First-principles data

compound; symmetry; case; functional; remark; result; experiment
α-LiAlO2; R-3m; +2% biaxial strain in the (0001) plane, other dimensions held; rigid-ion Morse (force field); -; "energy relative to the unstrained cell 10.75 meV/atom; mean in-plane stress, positive in tension 10.34 GPa"; -
HfSnS2Se2; -; sheet; HSE06; doubtful; ionization energy 6.70 eV; -
monoclinic ScGa2PO7; Cm; -0.75% axial strain in the [010] direction; LDA; -; "longest distance from P to its first shell of neighbours 1.560 Å; mean transverse strain 0.186 %"; -
Hf2Sn2S7Te; Cm; at 6 GPa; r2SCAN; -; "lattice constant a 12.46 Å; lattice constant b 7.195 Å; lattice constant c 7.152 Å; density 5.930 g/cm³; mean distance to the nearest neighbour 2.527 Å; shortest distance from Te to its first shell of neighbours 2.784 Å"; -
PbGeO3; R32; -; PBE; -; "hole mass (harmonic mean over directions) 0.811 m_e; shear modulus (Hill average) 40.80 GPa; Young's modulus (Hill average) 110.6 GPa; elastic constant C11 195.8 GPa; elastic constant C12 108.8 GPa"; -
monoclinic ScLaO3; C2/c; -; PBEsol; -; volume 13.1 Å³/atom; ScLaO3 (Pnma): volume = 13.31 Å³/atom (diffraction)
tetragonal Sr3Ru2SnO9; P4/mmm; -; PBE; -; volume 13.0 Å³/atom; -
hexagonal WMoS2Se2; P-6m2; 4 GPa; SevenNet-l3i5+D3(BJ) (machine-learned potential); -; volume 17.5 Å³/atom; -
trigonal CuGaSSe; P3m1; -; r2SCAN; -; volume 20.5 Å³/atom; -
orthorhombic gallium vanadate; Cmmm; 15 GPa; GW (G0W0@PBE); -; calculated smallest direct gap 1.558 eV; -
zinc-blende aluminum arsenide; F-43m; +0.8% (110) biaxial strain; r2SCAN; -; calculated band gap 1.75 eV; unstrained AlAs (F-43m): band gap = 2.17 eV (300 K, indirect)
MoReSe4; -; sheet, +3% biaxial strain in its plane; r2SCAN; -; work function 4.45 eV; -